Calculated properties

We ran SevenNet-0 (machine-learned potential) on ordered Sc0.6In0.2Ga0.2N (R3m, #160) and found that its mean atomic volume is 11 Å3/atom.
We ran PBE on FeSi-type chromium monosilicide and found that its mean atomic volume is 12 Å3/atom. In experiments on it, the volume is 12.33 Å³/atom (diffraction).
We ran PET-OMat-S (machine-learned potential) on ordered Sc0.5In0.5N (Pmmn, #59) and found that its mean atomic volume is 12 Å3/atom.
We ran rigid-ion Morse (force field) on MgZn2O3 (P3m1, #156) and found that its mean atomic volume is 12 Å3/atom.